Simulation summary

compound, space group, functional, volume [Å³ per atom], expt.
PbFCl-type BaIF, -, HSEsol, 28.0, volume 28.74 Å³/atom (diffraction)
orthorhombic Cs2S2, Immm, r²SCAN+rVV10, 41.5, volume 43.97 Å³/atom (diffraction)
tetragonal Zn2GeSe4, I-4, HSEsol, 23.2, -
monoclinic NiVO3, Cc, r²SCAN+U, 9.9, -